{"compound": "willemite-II Si3N4", "space_group": "I-43d", "method": "DFT (PBE)", "wavenumber of the lowest-lying optical phonon at the Brillouin zone centre (negative if imaginary) [cm^-1]": 277.0, "mean high-frequency relative permittivity": 4.692, "experiment": "Si3N4 (P63/m): electronic permittivity 4"}